Calculated properties

formula & space group & measured & functional & result \\
\hline
LaAgOS & P4bm, tetragonal & - & r²SCAN & average Ag Bader charge 0.31 e; average La Bader charge 2.07 e; average O Bader charge -1.34 e; average S Bader charge -1.04 e \\
Cs$_6$H$_2$Br$_3$F & C2/m, monoclinic & - & r2SCAN+rVV10 & electron density-of-states effective mass 0.63 m_0; N$_c$ at 300 K 1.3e+19 cm⁻³; energy separation between the two lowest conduction bands 0.29 eV; effective mass of a hole (m*$_h$) 11 m_0; m$_h$* (DOS) 11 m_0; effective density of states in the valence band at 300 K 9.4e+20 cm⁻³ \\
SmB3O6 & C2/c & - & r²SCAN & m$_h$ at 2° to the (100) plane normal 1.2 m_0; effective hole mass along a direction tilted 2° from the c axis 3.6 m_0; hole effective mass along b 5.8 m_0 \\
rock-salt YTe & Fm-3m & bulk modulus 67 GPa (powder, high-pressure energy-dispersive XRD) & r2SCAN+rVV10 & rigidity modulus 25.9 GPa; E-modulus 69.0 GPa; Poisson ratio 0.33; calculated density 6.22 g/cc; K 69.0 GPa; elastic anisotropy (universal index) 7.9 \\
BaAgSb & P6$_3$/mmc, hexagonal & - & r2SCAN+SOC & VB spin splitting 0.00 meV; valence-band linear Rashba/Dresselhaus spin-splitting coefficient 0.00 eV Å; conduction-band spin splitting 0.00 meV; linear spin-splitting coefficient of the conduction band 0.00 eV Å \\
Fr$_2$PdP & Amm2, orthorhombic & - & r2SCAN+rVV10 & average Fr Bader charge 0.69 e; average Pd Bader charge -0.50 e; average P Bader charge -0.88 e \\
La$_3$AlTiSe$_7$ & P6$_3$, hexagonal & - & r2SCAN+rVV10 & ratio of bulk modulus to shear modulus 1.96; v$_l$ 3.94 km s⁻¹; transverse acoustic velocity 2.17 km s⁻¹; mean sound speed 2.42 km s⁻¹; Debye temp. 244 K; minimum lattice thermal conductivity 0.53 W m-1 K-1 \\
Mg$_2$HfCo$_9$ & R$\bar{3}$m, rhombohedral & - & r²SCAN & hafnium 5d occupation number per atom 3.2; occupied Hf 5d band centre relative to E$_F$ -2.84 eV; cobalt 3d occupation number per atom 7.8; occupied Co 3d band centre relative to E$_F$ -2.78 eV \\